DFT results

With DFT (r2SCAN), we obtain for a neutral missing niobium atom (v_Nb) (site 2 of 4) in Nb₄WCN₄ in P3m1, #156 (40-atom cell) a density of states within about 0.4 eV of the Fermi level of 0.145 states/eV per atom.
Calculations on the (110) facet of monoclinic GaAlO₃ (5.8 Å film) with DFT (PBE) yield an electron affinity of 3.99 eV.
Calculations on BiSb₃Se₂Te₄ in Cm, #8 with MACE-MPA-0 (machine-learned potential) yield a volume of 33.5 Å³ per atom.
With SevenNet-l3i5 (machine-learned potential), we obtain for YNbO₄ (yttrium niobate) in P2₁, #4 a volume of 12.5 Å³ per atom. As measured, YNbO4 (C2/c) has a volume of 12.22 Å³/atom (diffraction).
Calculations on a neutral yttrium-on-scandium antisite defect (Y_Sc) in ordered YSc₀.₅In₀.₅N₂ in I4̄m2, #119 (32-atom cell, from the pure elements) with DFT (PBE) yield a defect formation energy of 0.18 eV.
With DFT (LDA), we obtain for the (110) facet of antifluorite sodium telluride (7.8 Å film) an electron affinity of 3.03 eV.
Calculations on MgZnSi2O6 in R3 with rigid-ion Morse (force field) yield a volume of 9.2 Å³ per atom.
With DFT (r2SCAN), we obtain for the (100) facet of SnSi₂CGe₂ in I4̄m2, #119 (3.7 Å film) (remark: doubtful) a density of states within about 0.2 eV of the Fermi level of 0.100 states/eV per atom.